Computed values

Crystal & Space group & Case & Method & Remark & Result & lab value \\
\hline
B1 potassium fluoride & - & -2% strain applied along the [001] axis & GW (G0W0 from LDA) & - & calculated smallest direct gap 10.24 eV & unstrained KF (rock-salt, Fm-3m): band gap = 11.0 eV (approximate) \\
KAuRe2O8 & I-4, no. 82 & - & HSE06 & - & calculated smallest direct gap 2.826 eV & - \\
Ti2TaVSi4 & Pmm2, no. 25 & +1.5% isotropic strain within the (001) plane & PBE & - & lattice constant a 2.970 Å; lattice constant b 8.346 Å; lattice constant c 4.846 Å; density 6.084 g/cm³; mean distance to the nearest neighbour 2.642 Å; shortest distance from Ti to its first shell of neighbours 2.650 Å & - \\
Rb2InFeO4 & P21/m, no. 11 & - & PBE+U & - & volume 19 Å³ per atom & - \\
WMoS2Te2 & P-6m2 & at 4 GPa & PBE+D3(BJ) & - & lowest optical phonon at the zone centre (negative if imaginary) 41.05 cm⁻¹ & - \\
KLaZr2O6 & P4/mmm, no. 123 & external pressure of 5 GPa & PBE & - & mean electron mass 0.56 electron masses & - \\
YSc2InN4 & Cccm & - & PET-MAD-S 1.6+D3(BJ) (machine-learned potential) & - & energy of formation -1.6 eV per atom & - \\
Sc2In3Ga3O12 & R3 & - & RPBE & - & calculated smallest direct gap 2.707 eV & - \\
Hf2ZrTiO8 & I-42m & -1.6% uniaxial strain along [100] & PET-OMAD-S (machine-learned potential) & - & energy relative to the unstrained cell 2.619 meV/atom; uniaxial stress, positive in tension -4.923 GPa & - \\
cupric bromide & C2/m, no. 12 & +1.6% isotropic strain within the (001) plane & PBE+D3(BJ) & - & volume 25 Å³ per atom & unstrained CuBr2 (C2/m): volume = 25.58 Å³/atom (293 K, diffraction) \\
BaFe2P2 & I4/mmm, no. 139 & - & PBEsol & - & energy of formation -0.9 eV per atom & - \\
B2NP & Cm & +1.5% biaxial strain in the (001) plane, other dimensions held & GFN1-xTB (tight binding) & - & hole mass (harmonic mean over directions) 0.464 m_e; energy relative to the unstrained cell 6.666 meV/atom; mean in-plane stress, positive in tension 7.726 GPa & - \\
ordered AlP0.5As0.5 & R3m, no. 160 & - & PBEsol & - & mean electron mass 0.31 electron masses & - \\
GeSi3 & Pmc21 & +2.25% shear strain between [001] and [100] & r2SCAN & without LO-TO splitting & top optical phonon 496 cm⁻¹ & Si0.75Ge0.25 (diamond-type random alloy, Fd-3m): highest zone-centre phonon = 502 cm⁻¹ (film, 300 K, Raman scattering) \\
CaY & Pm-3m, no. 221 & -3% strain applied along the [110] axis & PET-MAD-S 1.6 (machine-learned potential) & - & energy relative to the unstrained cell 1.933 meV/atom; uniaxial stress, positive in tension -0.470 GPa & - \\
4H-zinc sulphide & P63mc, no. 186 & - & PBE & - & hole mass (harmonic mean over directions) 0.411 m_e & ZnS (phase not stated): hole mass = 0.58 m_e (300 K, zincblende and wurtzite not distinguished) \\
Fe2O3 & R-3c & - & LDA & not the ground state & net moment 0.0 μB per atom & Fe2O3 (γ (maghemite)): saturation moment per atom = 0.478 μB \\
Fe3Co4 & R-3m, no. 166 & +1.6% strain applied along the [11-20] axis & LDA & - & density of states within about 0.2 eV of the Fermi level 1.599 states/eV per atom; energy relative to the unstrained cell 3.987 meV/atom; uniaxial stress, positive in tension 8.111 GPa & - \\
3C-silicon carbide & F-43m, no. 216 & +2% isotropic strain within the (001) plane & GFN1-xTB (tight binding) & - & energy relative to the unstrained cell 9.586 meV/atom; mean in-plane stress, positive in tension 6.724 GPa & - \\
mercury(I) bromide & I4/mmm, no. 139 & - & HSE06 & - & calculated smallest direct gap 3.387 eV & - \\
AlN & Fm-3m & -0.8% biaxial strain in the (111) plane & PET-MAD-S 1.6 (machine-learned potential) & - & volume 8 Å³ per atom & unstrained AlN (P63mc): volume = 10.43 Å³/atom (diffraction) \\
cubic zirconium monocarbide & - & - & r2SCAN & without LO-TO splitting & top optical phonon 406 cm⁻¹ & zone-centre TO phonon = 13 THz (zone-centre optical mode, TO and LO not distinguished) \\
ordered Ga0.5Al0.5N & Cm, no. 8 & +1% isotropic strain within the (100) plane & PBEsol & - & lattice constant a 11.48 Å; lattice constant b 3.178 Å; lattice constant c 7.532 Å; density 4.686 g/cm³; mean distance to the nearest neighbour 1.912 Å; shortest distance from N to its first shell of neighbours 1.891 Å & - \\
PbO & Pmn21 & -0.75% biaxial strain in the (010) plane & LDA & doubtful & volume 17 Å³ per atom & unstrained PbO (P4/nmm): volume = 19.63 Å³/atom (78 K, diffraction) \\